Calculated properties

GAM run on La4Ba2SO7 (R3m), +4.5% (0001) biaxial strain finished: energy relative to the unstrained cell = 33.04 meV/atom, mean in-plane stress, positive in tension = 5.379 GPa
r²SCAN run on A-type actinium oxide, 8 GPa finished: volume = 17.1 Å³/atom; vs measured: Ac2O3 (P-3m1) at ambient pressure: volume = 18.16 Å³/atom (diffraction)
r²SCAN run on Zn2PdY3 (P-3m1) finished: density = 6.296 g/cm³, mean distance to the nearest neighbour = 3.031 Å, lattice constant a = 4.995 Å, lattice constant c = 6.152 Å, mean distance from the Pd site to its 8 nearest neighbours = 3.053 Å
PBEsol+U run on CdZn3O2S2 (C2) finished: computed band gap = 1.20 eV
r²SCAN run on Cs4KCuO2S (P4/mmm) finished: density = 3.834 g/cm³, mean distance to the nearest neighbour = 2.609 Å, lattice constant a = 5.894 Å, lattice constant c = 8.705 Å, mean distance from the S site to its 12 nearest neighbours = 3.841 Å
LDA run on Ru2MnAs (Fm-3m) finished: density of states within about 0.2 eV of the Fermi level = 0.647 states/eV per atom, mean Fermi velocity = 3.149 10⁵ m/s, spin polarisation near the Fermi level = 81.80 %, largest spin moment on one atom = 3.128 μB
PET-OMat-S+D3(BJ) (machine-learned potential) run on SiP (P-3m1), +1% biaxial strain in the (0001) plane finished: volume = 19.4 Å³/atom; vs measured: unstrained SiP (Cmc21): volume = 20.64 Å³/atom (293 K, diffraction)
PBEsol run on Nb3VSi2C2 (P3m1) finished: volume = 13.0 Å³/atom